First-principles data

Hf2S3 (11-20) surface (R-3, No. 148), 12.1 Å thick film by r²SCAN -> surface energy per unit area 0.87 J m-2
Sr2Rh4InAs3 (C222, No. 21), Au_{Rh} (site 2 of 3), 1 of 12 replaced by SOGGA (remark: doubtful: it includes the strain energy of another functional's geometry) -> ΔE_sub 1.18 eV
Ti3GaN (P4/mbm), (100) surface, 5.7 Å film by r²SCAN -> nearest-neighbor distance averaged over all atoms 2.101 Å, geometric slab thickness excluding atomic radii 4.718 Å, closest atom–atom distance 1.883 Å
ilmenite-type MgGeO3 by B3LYP -> theoretical largest spacing between adjacent energy levels near the Fermi level 6.011 eV, theoretical E_LUMO − E_HOMO 6.011 eV; vs experiment: MgGeO3 (Pbca): optical gap = 5.68 eV (polycrystal, 295 K, diffuse reflectance)
HfPd5In4 (P4/mmm), (101) surface, 9.7 Å film by GGA-PBEsol -> surface energy per unit area 1.50 J m-2
NbW7 (R-3m, No. 166) by GGA-PBEsol -> DOS within ~0.4 eV of EF 0.420 states/eV per atom
Zr4NiCu (100) surface (I422, No. 97), 6.5 Å thick film by HSE -> theoretical Eg 0.00 eV
TiSnSSe3, V_{Se}⁰ (site 5 of 6) in a sheet, 36 atoms/cell by HSE12s (remark: doubtful) -> work function φ 5.51 eV
Zr4AuAg (110) surface (P4/mmm, No. 123), 6.9 Å thick film by r²SCAN -> nearest-neighbor distance averaged over all atoms 2.916 Å, geometric slab thickness excluding atomic radii 4.636 Å, closest atom–atom distance 2.897 Å
Cr3Co5 (Cmmm, No. 65) by SCAN+rVV10 (remark: doubtful) -> net magnetic moment μ 1.38 μB/atom
TiMo3 (110) surface (Fm-3m, No. 225), 6.6 Å thick film by SCAN+rVV10 (remark: doubtful: it includes the strain energy of another functional's geometry) -> surface energy per unit area 3.07 J m-2
Mg2Rh5NiB2 (P4/mbm, No. 127), Mg_{Ni}⁰, 40 atoms/cell by HSE -> DOS within ~0.4 eV of EF 0.249 states/eV per atom, electron spin polarization in an energy window around EF -1.63 %, total spin magnetic moment of the cell 4.369 μB, maximum atom-resolved spin moment 1.302 μB
Pt3Ag4 (R3, No. 146) by r²SCAN -> DOS within ~0.4 eV of EF 0.595 states/eV per atom
Au8Ag3 (100) surface (C2/m, No. 12), 4.4 Å thick film by HSE -> DOS within ~0.2 eV of EF 0.230 states/eV per atom
BaPd3Ga4 (P4/mmm), neutral Ba interstitial, 32-atom cell by HSE -> DOS within ~0.4 eV of EF 0.375 states/eV per atom
CoNi6Cu (P4/mmm, No. 123) by r²SCAN -> cell length a 3.492 Å, unit cell dimension c 6.976 Å
delafossite AgInO2, Se_{Ag}, 1 of 16 replaced by r²SCAN -> cell length a 3.283 Å, unit cell dimension c 18.97 Å, average bond length at the dopant site (2 nearest neighbors) 2.076 Å, relative change in volume per atom 0.043 %
Mg2TiO4 (P4122, No. 91) by r2SCAN+D3(BJ) -> heat of formation -3.20 eV atom⁻¹; vs experiment: Mg2TiO4 (Fd-3m): formation enthalpy = -2165 kJ/mol (298 K)
Co6Pd (R-3m), (11-20) surface, 6.3 Å film by GGA-PBEsol -> nearest-neighbor distance averaged over all atoms 2.362 Å, geometric slab thickness excluding atomic radii 5.550 Å, closest atom–atom distance 2.307 Å
Sr2Ag3GaAl4 (P-4m2, No. 115) by r²SCAN -> cell length a 4.444 Å, unit cell dimension c 11.01 Å
SbSe (P-3m1), S substituting for Se (site 3 of 3), 1 in 24 by r2SCAN+D3(BJ) -> ΔE_sub -0.07 eV
LiLa2FeO6 (R-3), In substituting for Li, 1 in 4 by mBEEF (remark: not the ground state) -> total spin magnetic moment of the cell 10 μB, maximum atom-resolved spin moment 2.155 μB
Y8TeSeS6 (Immm) by PET-MAD-S 1.6 (machine-learned potential) -> bulk elastic modulus 83 GPa
NbPdGa (I4mm), (110) surface, 12.3 Å film by TM -> DOS within ~0.2 eV of EF 0.580 states/eV per atom
Ti2NiPd3Si2Ge2 (C2, No. 5) by MS-PBEl (remark: doubtful: it includes the strain energy of another functional's geometry) -> ΔH_mix relative to TiNi2SiGe (I4mm) and TiPd2SiGe (I4mm) 7.877 meV per atom
Cs2SeF4Cl2 (I4/m, No. 87) by HISS+SOC (remark: doubtful) -> electron effective mass 1.78 m0
Ga9NAs8 (P31m), neutral Ga vacancy (site 2 of 4), 36-atom cell, from the pure elements by r²SCAN (remark: doubtful) -> formation enthalpy 3.15 eV
WMo3S4Se2Te2 (P3m1, No. 156) by B1WC -> theoretical largest spacing between adjacent energy levels near the Fermi level 0.350 eV, theoretical E_LUMO − E_HOMO 0.350 eV
Mn3ReO6 (P21/c), (010) surface, 5.2 Å film by HSEsol (remark: not the ground state; doubtful: this k-mesh is coarse for a metal) -> valence band maximum below the vacuum level 5.59 eV
WMoS3Te (Pm, No. 6), Mo_{W}⁰ (next to 5 S and 1 Te), 24 atoms/cell by HSEsol -> theoretical largest spacing between adjacent energy levels near the Fermi level 1.032 eV, theoretical E_LUMO − E_HOMO 1.032 eV
BeZnTe2 (Pmc21, No. 26), Zn_{Te}⁰ (site 1 of 2), 32 atoms/cell by optB88-vdW+U -> total spin magnetic moment of the cell 1.998 μB
KZnP (P63/mmc) by PET-MAD-S 1.6+D3(BJ) (machine-learned potential) -> heat of formation -0.62 eV atom⁻¹